First-principles data

Compound & Symmetry & System & Theory & Volume per atom [Å3/atom] & experimental value \\
\hline
BaSrTi2O6 & Pm & - & PBEsol & 12.3 & - \\
4H-SiC & P63mc & -1% biaxial strain in the (0001) plane & PBE & 10.3 & unstrained SiC (R3m): volume 10.35 Å³/atom (diffraction) \\